Computed values

| Compound | Space group | System | experimental value | Method | Remark | Highest Γ-point phonon frequency [1/cm] |
|---|---|---|---|---|---|---|
| LuAgS<sub>2</sub> | No. 141 | (100)-plane biaxial strain: -1.6% | - | DFT (PBEsol) | without LO-TO splitting | 321 |
| cubic sodium metatantalate | No. 221 | (001)-plane biaxial strain: +3% | - | SevenNet-0 (machine-learned potential) | without LO-TO splitting | 547 |
| ordered GaP<sub>0.5</sub>As<sub>0.5</sub> | No. 156 | (10-10)-plane biaxial strain: -3% | - | PET-OMat-S (machine-learned potential) | without LO-TO splitting | 357 |
| Pb<sub>3</sub>HfTi<sub>2</sub>O<sub>9</sub> | No. 65 | - | - | SevenNet-l3i5 (machine-learned potential) | without LO-TO splitting | 769 |
| BaPbAsI | No. 25 | - | - | DFT (PBE) | without LO-TO splitting | 162 |
| Sr<sub>2</sub>PbZrO<sub>6</sub> | No. 225 | under an applied pressure of 7.5 GPa | - | DFT (PBEsol) | without LO-TO splitting | 858 |
| CdCo4O5 | Cm | - | - | PET-OMat-S (machine-learned potential) | without LO-TO splitting | 513 |
| SrCaHfIrO<sub>6</sub> | No. 82 | - | - | MACE-MPA-0 (machine-learned potential) | without LO-TO splitting | 752 |
| hexagonal diamond (carbon) | - | - | C (diamond, Fd-3m): highest zone-centre phonon 1333 cm⁻¹ (single crystal, confocal micro-Raman) | DFT (PBEsol) | without LO-TO splitting | 1310 |
| 2H-ScCuO<sub>2</sub> | No. 194 | - | - | r2SCAN meta-GGA | without LO-TO splitting | 746 |
| ordered In<sub>0.125</sub>Ga<sub>0.625</sub>Al<sub>0.25</sub>Sb | No. 8 | - | - | PET-OMat-S+D3(BJ) (machine-learned potential) | without LO-TO splitting | 318 |
| wurtzite indium mononitride | - | - | InN (F-43m): highest zone-centre phonon 457 cm⁻¹ (film, Raman scattering) | DFT (PBEsol) | without LO-TO splitting | 561 |